First-principles data

## CuMnO2 [P-1], +3% (001) biaxial strain
MACE-MPA-0 (machine-learned potential) results
E_strain: 11.47 meV per atom
average in-plane stress (σ_xx + σ_yy)/2 (tensile > 0): 4.824 GPa

## FeSi-type RuSi [P213], +1.5% (001) biaxial strain
r2SCAN meta-GGA results
frequency of the lowest Γ-point optical mode (negative values denote imaginary frequencies): 163.3 cm-1

## MgZn3S3Se [P3m1]
r2SCAN meta-GGA results
atomic volume: 21 Å^3/atom

## Ge2SSe [R-3m], at 4 GPa
DFT (PBE) results
frequency of the lowest Γ-point optical mode (negative values denote imaginary frequencies): -70.57 cm-1

## Sb2SSeI2 [Pmn21], -1% (001) biaxial strain
PBEsol+D3(BJ) results
remark: doubtful: the k-points may have missed a band edge, or a crossing of bands
conduction-band effective mass: 0.31 m₀

## Ba2Cu2PSb [P-6m2], -1% (0001) biaxial strain
PET-OMat-S (machine-learned potential) results
atomic volume: 26 Å^3/atom

## InBeP [P4/nmm]
HSE06 hybrid DFT results
calculated E_gap: 0.0 eV

## PdF2-type MgF2, at 20 GPa
SevenNet-0 (machine-learned potential) results
atomic volume: 9 Å^3/atom
measured: MgF2 (P42/mnm) at ambient pressure: volume = 10.87 Å³/atom (diffraction)

## ZrS2 [P-3m1], -0.5% biaxial strain in the (0001) plane
PBE+D3(BJ) results
remark: without LO-TO splitting
highest Γ-point phonon frequency: 328 cm-1
measured: unstrained ZrS2 (P-3m1): highest zone-centre phonon = 335 cm⁻¹ (Raman at room temperature)

## FeCo [Pm-3m]
DFT (PBEsol) results
density of electronic states g(E) within roughly 0.2 eV on either side of the Fermi level: 0.740 states/eV per atom
electron spin polarization in an energy window around E_F: -65.66 %
maximum site-projected spin moment: 2.683 μB
measured: ordered moment = 2.9 μB (for Fe, ordered alloy, neutron diffraction and magnetometer)

## Sc2InGaO6 [R3], +1.5% biaxial strain in the (0001) plane
r2SCAN meta-GGA results
unit cell dimension a: 5.382 angstrom
cell parameter along the c axis: 14.01 angstrom
crystal density: 5.253 g/cm3
nearest-neighbor distance averaged over all atoms: 2.044 angstrom
shortest O–neighbor distance in the first coordination shell: 1.980 angstrom
maximum first-shell bond length around oxygen: 2.302 angstrom

## Fe4Ni [Fmmm], -0.5% biaxial strain in the (001) plane
DFT-LDA results
density of electronic states g(E) within roughly 0.2 eV on either side of the Fermi level: 1.140 states/eV per atom
electron spin polarization in an energy window around E_F: 10.79 %
maximum site-projected spin moment: 2.022 μB
E_strain: 0.786 meV per atom
average in-plane stress (σ_xx + σ_yy)/2 (tensile > 0): -2.310 GPa

## FeCoPt [P3m1], lattice parameters set to FeCoNi values
DFT-LDA results
net spin moment: 0.9 Bohr magnetons per atom

## LaTaO4 [P4/mmm], lattice parameters set to LuTaO4 values
DFT (PBEsol) results
conduction-band effective mass: 0.69 m₀

## FeO [Fm-3m], +3.38% shear strain between [110] and [001]
r2SCAN meta-GGA results
density of electronic states g(E) within roughly 0.2 eV on either side of the Fermi level: 0.610 states/eV per atom
mean magnitude of the group velocity on the Fermi surface: 3.190 10⁵ m/s
electron spin polarization in an energy window around E_F: -99.93 %
maximum site-projected spin moment: 3.678 μB
E_strain: 1.477 meV per atom
shear stress τ: 1.495 GPa
measured: FeO (Fm-3m): ordered moment = 4.03 μB (for Fe, for the composition Fe₀.₉₉O, at 8 K, by neutron diffraction, on a powder)

## zinc-blende GaSb
PBEsol0 results
calculated smallest direct gap: 0.844 eV
measured: band gap = 0.73 eV (298 K)

## PbSiAs2 [R3m]
SCAN results
density of electronic states g(E) within roughly 0.2 eV on either side of the Fermi level: 0.449 states/eV per atom

## AlBSb2 [R3m]
PET-OMAD-S (machine-learned potential) results
atomic volume: 23 Å^3/atom

## InGaP2 [P3m1], at 6 GPa
DFT (PBE) results
unit cell dimension a: 3.933 angstrom
cell parameter along the c axis: 6.528 angstrom
crystal density: 4.682 g/cm3
nearest-neighbor distance averaged over all atoms: 2.377 angstrom

## Al2PAs [Pmn21]
r2SCAN meta-GGA results
Hill-averaged shear modulus G_H: 48.66 GPa
Hill-averaged Young's modulus: 122.3 GPa
Voigt-Reuss-Hill Poisson ratio ν_VRH: 0.256
H_V (empirical estimate): 7.348 GPa
longitudinal wave speed c_L in a polycrystal: 6.957 km/s

## AuHgPb8 [C222]
MACE-MPA-0 (machine-learned potential) results
atomic volume: 31 Å^3/atom

## EuGa2 [P6/mmm]
DFT (PBEsol) results
atomic volume: 22 Å^3/atom
measured: volume = 24.63 Å³/atom (diffraction)

## Zn2Ga2C3 [R3m]
PET-OMat-S (machine-learned potential) results
elastic stiffness constant C44: 44.47 GPa

## Zn2SSe [P3m1]
DFT (PBE) results
ΔE_f: -0.8 eV per atom